Simulation summary

| Compound | Symmetry | Functional | Volume [Å3/atom] | lab value |
|---|---|---|---|---|
| KNi2Se2 | I4/mmm | vdW-DF3-opt1 | 19.2 | volume = 20.49 Å³/atom (diffraction) |